Within PBE+U, FeCdF$_4$ (space group No. 140) is found to have a largest on-site spin moment of 3.790 μB.

La2FeCo17Ge8 (space group Fmmm) was studied in DFT (PBE), where its largest on-site spin moment equals 2.120 μB.

MnS (space group No. 36) was studied in DFT-LDA, where its largest on-site spin moment equals 3.706 μB. Experimentally, MnS (α, Fm-3m) has an ordered moment of 5 μB (for Mn, low temperature, neutron diffraction).

Within DFT-LDA, AlCoAg$_2$ (space group No. 225) is found to have a largest on-site spin moment of 0.531 μB.

Within RPBE, CrTaNbC3 (space group Amm2) (spins ferromagnetic) is found to have a largest on-site spin moment of 2.031 μB.

Sr3MnTaO7 (space group Aea2) was studied in PBE+U, where its largest on-site spin moment equals 3.900 μB.

Within DFT (PBE), Al$_2$VTi$_4$B$_3$ (space group No. 166) is found to have a largest on-site spin moment of 0.000 μB.

Mn$_2$P$_2$S$_3$Se$_3$ (space group No. 8) was studied in PBE0, where its largest on-site spin moment equals 4.445 μB. In the lab, MnPS1.5Se1.5 (alloy, layered rhombohedral, MnPSe3 type, R-3) shows an ordered moment of 4.37 μB (for Mn, 15 K, neutron magnetic PDF).

Within DFT-LDA, MnTiMg$_2$O$_6$ (space group No. 123) (remark: not the ground state) is found to have a largest on-site spin moment of 2.464 μB.

Mn$_4$ZnCdO$_8$ (space group No. 22) ((001) in-plane biaxial strain of +3%, no out-of-plane cell relaxation) was studied in DFT (PBEsol), where its largest on-site spin moment equals 3.110 μB, its strain energy E$_s$ equals 18.61 meV per atom and its mean in-plane normal stress in the tension-positive convention equals 9.074 GPa.

Within DFT (PBEsol), defect chalcopyrite Ga$_2$MnS$_4$ is found to have a largest on-site spin moment of 4.045 μB.

Within DFT (PBE), Ni$_{12}$ScLuP$_7$ (space group No. 174) is found to have a largest on-site spin moment of 0.000 μB.